[DFT (PBEsol)] cubic Sc-Ni compound ScNi (Pm-3m, cubic), at 4 GPa (remark: without LO-TO splitting): ω_max(Γ) = 213 cm^-1
[DFT (PBEsol)] hcp Os (remark: without LO-TO splitting): ω_max(Γ) = 222 cm^-1
[DFT (PBEsol)] trigonal strontium magnesium arsenide (SrMg2As2) (P-3m1, trigonal) (remark: without LO-TO splitting): ω_max(Γ) = 266 cm^-1
[r2SCAN meta-GGA] infinite-layer CaCuO2, at 20 GPa (remark: without LO-TO splitting): ω_max(Γ) = 704 cm^-1; vs experiment: CaCuO2 (infinite-layer, P4/mmm): highest zone-centre phonon 573 cm⁻¹ (film, 300 K, infrared reflectivity)
[DFT (PBE)] MgZnSe2 (R3m) (remark: without LO-TO splitting): ω_max(Γ) = 283 cm^-1
[DFT (PBEsol)] 2H-LiNbS2 (P63/mmc), -0.5% uniaxial strain along [0001] (remark: without LO-TO splitting): ω_max(Γ) = 473 cm^-1
[r2SCAN meta-GGA] tetragonal tantalum zirconium titanium nitride (TaZr2TiN4) (P4/mmm, tetragonal) (remark: without LO-TO splitting): ω_max(Γ) = 563 cm^-1
[DFT (PBEsol)] tetragonal C3Si5 (P-4m2, tetragonal) (remark: without LO-TO splitting): ω_max(Γ) = 773 cm^-1
[r2SCAN meta-GGA] CdI2-type PdTe2, +1.6% biaxial strain in the (0001) plane (remark: without LO-TO splitting): ω_max(Γ) = 171 cm^-1
[PET-MAD-S 1.6 (machine-learned potential)] cubic nickel silicide (Ni3Si) (Pm-3m, cubic), +0.8% uniaxial strain along [111] (remark: without LO-TO splitting): ω_max(Γ) = 327 cm^-1
[PET-OMat-S (machine-learned potential)] cubic Li-Cu-Pb compound Li2CuPb (F-43m, cubic) (remark: without LO-TO splitting): ω_max(Γ) = 338 cm^-1
[EAM (force field)] trigonal Ag-Cu-Al compound Ag2CuAl (P3m1, trigonal) (remark: without LO-TO splitting): ω_max(Γ) = 258 cm^-1
[DFT (PBEsol)] cubic barium sulfide (BaS) (Fm-3m, cubic), on the lattice of PbS (remark: without LO-TO splitting): ω_max(Γ) = 210 cm^-1; vs experiment: unstrained BaS (NaCl type, Fm-3m): zone-centre TO phonon 158 cm⁻¹
[DFT (PBEsol)] zinc-blende AlAs (F-43m, cubic), +4.5% uniaxial strain along [001] (remark: without LO-TO splitting): ω_max(Γ) = 350 cm^-1; vs experiment: unstrained AlAs (zinc blende, F-43m): highest zone-centre phonon 363 cm⁻¹ (Raman)
[GFN1-xTB (tight binding)] NiSi2 (Fm-3m), +1.5% shear strain between [001] and [110] (remark: without LO-TO splitting): ω_max(Γ) = 193 cm^-1
[PET-OMAD-S (machine-learned potential)] CrB-type BaPb (remark: without LO-TO splitting): ω_max(Γ) = 103 cm^-1